Calculated properties

Pb₈S₃Se₄Te (space group R3m) by PET-MAD-S 1.6 (machine-learned potential) -> V/N 29.1 Å³/atom
hcp indium by PBEsol -> V/N 25.7 Å³/atom; vs observed: In (I4/mmm): volume 26.14 Å³/atom (diffraction)
GaAlTe₃ (space group Cmc2₁) by PET-OMat-S+D3(BJ) (machine-learned potential) -> V/N 28.6 Å³/atom
IrPb₂O₃ (space group Immm) by HSE06 -> V/N 15.8 Å³/atom